Ru9Zn7Sb8 (Fm-3m): theory against experiment

Volume
- calculated, r²SCAN: 17.57 Å³/atom
- expt.: 17.58 Å³/atom (293 K, diffraction)

Lattice constant a
- calculated, r²SCAN: 11.9 Å
- expt.: 11.906 Å (293 K, diffraction)